{"formula": "Au1 Ba1 O2", "sg": "C2/m", "xc": "r2SCAN meta-GGA", "E_form [eV per atom]": -1.63}
{"formula": "A15 Mo3Ga", "sg": "Pm-3n", "xc": "r2SCAN meta-GGA", "E_form [eV per atom]": -0.19, "experimental value": "formation enthalpy = -66.4 kJ/mol (powder, high-temperature direct synthesis calorimetry)"}
{"formula": "Au4 Hf1 Li1", "sg": "C2/m", "xc": "r2SCAN meta-GGA", "E_form [eV per atom]": -0.52}
{"formula": "Ge1 Pt2 Rh1", "sg": "Fmmm", "xc": "r2SCAN meta-GGA", "E_form [eV per atom]": -0.35}
{"formula": "Ca1 O8 P2 Sr2", "sg": "R-3m", "xc": "HSE06 hybrid DFT", "E_form [eV per atom]": -2.99}
{"formula": "Bi1 In2 Sb1", "sg": "I-42d", "xc": "r2SCAN+rVV10", "E_form [eV per atom]": -0.12}
{"formula": "HfAs2 (hafnium diarsenide)", "sg": "Pnma", "xc": "rev-vdW-DF2", "E_form [eV per atom]": -0.78}
{"formula": "Cs3 F7 Mn1", "sg": "P4/mbm", "xc": "HSEsol", "E_form [eV per atom]": -2.84}
{"formula": "Ba2 In1 Pr1 Te5", "sg": "Cmc21", "xc": "r2SCAN+rVV10", "E_form [eV per atom]": -1.58}
{"formula": "Mg1 S3 Sc2", "sg": "C2/m", "xc": "r2SCAN meta-GGA", "E_form [eV per atom]": -1.90}
{"formula": "Sr4Cd3Si5", "sg": "P-6m2", "xc": "r2SCAN meta-GGA", "E_form [eV per atom]": -0.39}
{"formula": "In1 Sc8 Se4", "sg": "I4/m", "xc": "r2SCAN meta-GGA", "E_form [eV per atom]": -1.09}
{"formula": "CaGeN2", "sg": "I-42d", "xc": "r2SCANh", "E_form [eV per atom]": -0.80}
{"formula": "In1 La1 Pt1", "sg": "P-62m", "xc": "r2SCAN meta-GGA", "E_form [eV per atom]": -1.10}
{"formula": "hexagonal lanthanum hydroxide", "xc": "r2SCAN meta-GGA", "E_form [eV per atom]": -2.09, "experimental value": "formation enthalpy = -1408.7 kJ/mol (298 K)"}
{"formula": "Hf1 O6 Si2", "sg": "P42/mnm", "xc": "r2SCAN meta-GGA", "E_form [eV per atom]": -3.00}